half-Heusler TiIrAs was studied in DFT-r2SCAN, where its largest component of the Pockels tensor equals 1.55 pm/V, its max. electro-optic FOM (n³r) equals 108 pm/V, its maximum electro-optic figure of merit n³r/ε (ε along the field) equals 4.48 pm/V and its n equals 4.114.
Within DFT-r2SCAN, trigonal Ca10(PO4)6Se in P-3, No. 147 is found to have a specific heat at constant volume at 298 K of 0.681 J/(g K).
Within DFT-r2SCAN, high-temperature clinoenstatite (MgSiO3) in C2/c is found to have a bandgap temperature coefficient dE_g/dT at room temperature of -0.80 meV/K, a ΔEg(ZPR) of -738 meV, an Eg(300 K) − Eg(static lattice) of -853 meV, a temperature-induced bandgap shift from 0 K to 300 K of -115 meV and a mean optical dielectric constant of 2.70. Experiment gives MgSiO3 (Pbca) an electronic permittivity of 2.66 (along c, 60 K, polarised infrared reflectance).
TlGdTe2 in R-3m (at 300 K) was studied in r²SCAN+rVV10, where its lattice thermal conductivity along the a axis within a single 100 nm grain equals 1.1 W/m·K, its b-axis lattice thermal conductivity of a single 100 nm grain equals 1.1 W/m·K and its c-axis lattice thermal conductivity of a single 100 nm grain equals 0.79 W/m·K.
AsP5 in Cm was studied in r²SCAN and r²SCAN+rVV10, where its static dielectric constant κ equals 12.
triclinic TeS in P1, No. 1 was studied in r²SCAN and r²SCAN+rVV10, where its static dielectric constant κ equals 16.
Hole transport in monoclinic Sr3P14 in P21/c, No. 14 was studied in r²SCAN+SOC, where its Seebeck coefficient S at T = 600 K and doping concentration 1e+18 cm⁻³ equals 758 μV K⁻¹, its Seebeck coefficient S at T = 600 K and doping concentration 1e+19 cm⁻³ equals 560 μV K⁻¹, its Seebeck coefficient S at T = 600 K and doping concentration 1e+20 cm⁻³ equals 362 μV K⁻¹ and its Seebeck coefficient S at T = 600 K and doping concentration 1e+21 cm⁻³ equals 168 μV K⁻¹.
Within r²SCAN+rVV10, VSe4 in C2/c (at 600 K) is found to have a phonon frequency below which 50% of the heat is carried of 33 cm-1 and a phonon frequency below which 90% of the heat is carried of 78 cm-1.
tetragonal Sr10MgRu4O20 in I4/m, No. 87 (calculated at 300 K) was studied in DFT-r2SCAN, where its phonon thermal conductivity (κph) equals 3.7 W/m·K, its kL (no isotope scattering) equals 3.7 W/m·K, its lattice thermal conductivity of a polycrystal with 100 nm grains equals 2.7 W/m·K, its lattice thermal diffusivity (D_lat) equals 1.5 mm²/s, its CV/V equals 2.49 MJ/(m³ K) and its heat-capacity-weighted phonon–phonon linewidth in per cent of frequency equals 2.6.
Within r²SCAN+U, hexagonal AgCuFe2O4 in P-6m2, No. 187 is found to have an rms vibrational amplitude of silver in the c direction at 298 K of 0.068 Å, an Ag RMS displacement ⊥ c at 298 K of 0.105 Å, an rms vibrational amplitude of copper in the c direction at 298 K of 0.064 Å, a Cu RMS displacement ⊥ c at 298 K of 0.129 Å, an rms vibrational amplitude of iron in the c direction at 298 K of 0.083 Å and a Fe RMS displacement ⊥ c at 298 K of 0.067 Å.
orthorhombic BaPbSi2O6 in Cmcm, No. 63 was studied in DFT-r2SCAN, where its average on-site IFC (Ba) equals 86 N/m, its average on-site IFC (Pb) equals 152 N/m, its average on-site IFC (Si) equals 749 N/m and its average on-site IFC (O) equals 304 N/m.
Within r²SCAN+SOC, holes in β-TeO2 in Pbca is found to have a (S²σ/τ)_max at room temperature subject to abs(S) ≥ 100 μV/K of 8.6 ×10¹⁰ W/(m K² s).
Electrons in NaAl(CO3)(OH)2 in Imma was studied in r²SCAN+SOC, where its Seebeck coefficient S at T = 900 K and doping concentration 1e+18 cm⁻³ equals -602 μV K⁻¹, its Seebeck coefficient S at T = 900 K and doping concentration 1e+19 cm⁻³ equals -406 μV K⁻¹, its Seebeck coefficient S at T = 900 K and doping concentration 1e+20 cm⁻³ equals -225 μV K⁻¹ and its Seebeck coefficient S at T = 900 K and doping concentration 1e+21 cm⁻³ equals -97 μV K⁻¹.
rhombohedral CuNi2SbO6 in R3, No. 146 was studied in r²SCAN+U, where its net spin moment equals 0.0 Bohr magnetons per atom.
The Zn(2p) photoemission peak of orthorhombic Cu2ZnSiS4 (reference: zinc, in space group 194) was studied in DFT-r2SCAN, where its EB measured from E_VBM equals 1022.18 eV, its binding energy shift ΔEB equals 0.38 eV, its ΔBE (initial-state contribution) equals -0.71 eV and its final-state contribution to the core-level shift equals 1.09 eV.
Within HSE06+SOC, electron transport in double perovskite NaLaMgWO6 in C2/m, No. 12 is found to have a Seebeck coefficient S at room temperature and doping concentration 1e+18 cm⁻³ of -595 μV K⁻¹, a Seebeck coefficient S at room temperature and doping concentration 1e+19 cm⁻³ of -397 μV K⁻¹, a Seebeck coefficient S at room temperature and doping concentration 1e+20 cm⁻³ of -202 μV K⁻¹ and a Seebeck coefficient S at room temperature and doping concentration 1e+21 cm⁻³ of -46 μV K⁻¹.